Calculated properties

crystal & space group & system & functional & remark & result & experimental value \\
\hline
NiSi2 & Fm-3m & +0.75% shear strain between [001] and [110] & revPBE & - & near-Fermi-level density of states (DOS, window half-width ≈ 0.2 eV) 0.305 states/eV per atom; average electron speed at the Fermi level 6.869 10⁵ m/s & - \\
Hf2Si3C5 & P3m1 & - & LDA & doubtful: it includes the strain energy of another functional's geometry & formation energy from the elements -0.1 eV per atom & - \\
2H-MoTe2 & P63/mmc & -2% biaxial strain in the (0001) plane & HSE06@PBE & - & calculated lowest direct bandgap 1.527 eV & MoTe2 (P63/mmc): smallest direct gap 1.06 eV (roughly, as the A exciton's energy, at an unstated temperature, by spectroscopic ellipsometry, on exfoliated multilayer flakes) \\
spinel Mg$_2$GeO$_4$ & - & - & rigid-ion Morse (force field) & - & volume 10 Å³/atom & volume 10.01 Å³/atom (diffraction) \\
FeNi$_3$ & Cmmm & - & MACE-MPA-0 (machine-learned potential) & - & volume 11 Å³/atom & FeNi3 (Pm-3m): volume 11.14 Å³/atom (diffraction) \\
Ti$_2$Re$_2$SSe$_7$ & P3m1 & - & rev-vdW-DF2 & - & formation energy from the elements -0.6 eV per atom & - \\
CsPt$_2$Se$_3$ & R$\bar{3}$m & at a pressure of 2 GPa & HSE06@PBE & - & calculated E$_g$ 1.7 eV & - \\
CaPbPBr & Pmm2 & - & LAK & - & calculated E$_g$ 0.2 eV & - \\
AgSbS$_2$ & R3m & - & PET-OMat-S (machine-learned potential) & without LO-TO splitting & highest-frequency Γ mode without LO–TO splitting 302 1/cm & - \\
Pt2NCl & P-4m2 & -0.8% biaxial strain in the (001) plane & PBEsol & - & calculated E$_g$ 0.0 eV & - \\
MgCd2Zn2O5 & C2/m & -2.25% uniaxial strain along [100] & MACE-MPA-0 (machine-learned potential) & - & volume 11 Å³/atom & - \\
Ni & Fm-3m & started as Fmmm & LDA & - & bulk elastic modulus 259 GPa & bulk modulus 186 GPa \\
YScGa$_4$Al$_2$N$_8$ & I$\bar{4}$m2 & - & PET-OMat-S (machine-learned potential) & - & formation energy from the elements -0.9 eV per atom & - \\
V$_2$STe$_2$ & P$\bar{6}$m2 & ferromagnetic (11$\bar{2}$0) sheets with alternating magnetization & HSE06 & - & calculated E$_g$ 0.0 eV & - \\
LaGa6 & Pm-3m & - & rSCAN & - & volume 29 Å³/atom & - \\
Li2ScBiS4 & C2/m & - & MS2 & - & volume 20 Å³/atom & - \\